DFT results

1. CdZn3O4 [P-43m], on the lattice of MgZn3O4: GGA-PBEsol theoretical minimum vertical band gap 0.291 eV; vs observed: CdZn3O4 (alloy, P63mc): band gap 2.46 eV (film, near-band-edge luminescence)
2. CsMg₄PAs₂ [P4/mmm]: r2SCAN+SOC theoretical minimum vertical band gap 1.685 eV
3. Ga₂SeI₄ [I4/mmm]: HSE theoretical minimum vertical band gap 2.052 eV
4. zinc tungstate [P2/c], under uniaxial strain of -1.2% in the [001] direction: r2SCAN+D3(BJ) theoretical minimum vertical band gap 3.373 eV
5. Ag₂HgGeSe₂Te₂ [Fmm2], under uniaxial strain of +3% in the [100] direction: sX-LDA theoretical minimum vertical band gap 0.231 eV
6. ordered Cs₀.₅K₀.₅Br [R-3m], under 3 GPa pressure: HSE12 theoretical minimum vertical band gap 6.208 eV
7. InGa₅Te₃Se₃ [Cm], under uniaxial strain of +1% in the [010] direction: r2SCAN+D3(BJ) theoretical minimum vertical band gap 1.295 eV
8. chalcostibite copper antimony disulfide, under uniaxial strain of -0.5% in the [001] direction: GW (G₀W₀@r2SCAN) theoretical minimum vertical band gap 1.145 eV; vs observed: unstrained CuSbS2 (Pnma): smallest direct gap 1.6 eV (300 K, optical absorption)
9. LaSc₃N₄ (lanthanum scandium nitride) [P-43m], in the unit cell of YSc₃N₄: MN15 theoretical minimum vertical band gap 4.620 eV
10. strontium telluride [P6₃/mmc], under uniaxial strain of -2.4% in the [11-20] direction: GW (G₀W₀@r2SCAN) theoretical minimum vertical band gap 3.355 eV; vs observed: unstrained SrTe (Fm-3m): smallest direct gap 3.6 eV (optical spectroscopy)
11. Lu₂GeMoO₈ [I-4]: HSE03+SOC theoretical minimum vertical band gap 3.812 eV
12. Mg2ZnCdS4 [I-4]: DSH theoretical minimum vertical band gap 4.280 eV
13. hexagonal lithium peroxide [P6₃/mmc], +1.6% (10-10) biaxial strain, out-of-plane dimension fixed: DD-PBE0 theoretical minimum vertical band gap 5.763 eV; vs observed: unstrained LiO (P63/mmc): optical gap 3.0 eV (powder, 295 K, UV/Vis diffuse reflectance)
14. chalcopyrite silver aluminum telluride, biaxially strained by -1.6% in the (110) plane: r²SCAN theoretical minimum vertical band gap 1.757 eV; vs observed: unstrained AgAlTe2 (chalcopyrite, I-42d): band gap 2.2 eV
15. K₃Ta₂NbO₉ (potassium tantalum niobium oxide) [P-3m1]: GW (G₀W₀@HSE06) theoretical minimum vertical band gap 3.734 eV
16. ordered Sn₀.₇₅Ge₀.₂₅Se [Pm], under uniaxial strain of -0.75% in the [010] direction: LDA theoretical minimum vertical band gap 0.947 eV
17. aluminum antimonate [Cmmm]: HSE theoretical minimum vertical band gap 3.745 eV
18. enargite-type copper thiophosphate, biaxially strained by -0.5% in the (010) plane: AM05 theoretical minimum vertical band gap 1.211 eV
19. H₃SBr [R3m], uniaxial strain ∥ [1-100]: +3%, transverse dimensions constant: DD-r2SCANH theoretical minimum vertical band gap 6.921 eV
20. Li₂CdGeS₂Se₂ [C2]: optB88-vdW theoretical minimum vertical band gap 1.590 eV
21. YBiO2I2 [P4mm]: evGW@r2SCAN theoretical minimum vertical band gap 3.953 eV
22. ordered In₀.₅Al₀.₅P₀.₅As₀.₅ [P3m1]: LDA theoretical minimum vertical band gap 1.003 eV
23. ordered Mg₀.₅Zn₀.₅O [R-3m]: HSE theoretical minimum vertical band gap 4.818 eV; vs observed: Mg0.5Zn0.5O (alloy, P63mc): band gap 4.5 eV (film)
24. CaAg₂SeTe [P3m1]: GGA-PBEsol theoretical minimum vertical band gap 0.357 eV
25. SrAg₂Se₂ (strontium silver selenide) [P-3m1]: HSE theoretical minimum vertical band gap 1.446 eV, hole effective mass (harmonic mean over directions) 0.311 m_e, G_VRH 21.10 GPa, VRH-averaged elastic modulus E 55.45 GPa, second-order elastic constant C11 83.50 GPa, second-order elastic constant C12 34.44 GPa
26. ordered Sn₀.₁₂₅Ge₀.₆₂₅Si₀.₂₅ [Cmm2]: HSE theoretical minimum vertical band gap 0.568 eV
27. MgLuNS [P4/mmm], on the lattice of MgScNS: WC theoretical minimum vertical band gap 0.661 eV
28. B₅N₄P [I-4]: r²SCAN theoretical minimum vertical band gap 4.137 eV
29. bromine pentafluoride [Cmc2₁]: B3PW91 theoretical minimum vertical band gap 5.736 eV
30. ordered Ga₀.₅Al₀.₅As [P3m1], biaxially strained by +1% in the (0001) plane: DD-RSH-CAM theoretical minimum vertical band gap 1.455 eV
31. Li₂Mg₂TlGaO₆ [C2]: DD-r2SCANH theoretical minimum vertical band gap 4.738 eV
32. LaBiO₂Se [P2₁/m], under uniaxial strain of -3% in the [001] direction: HSE theoretical minimum vertical band gap 3.449 eV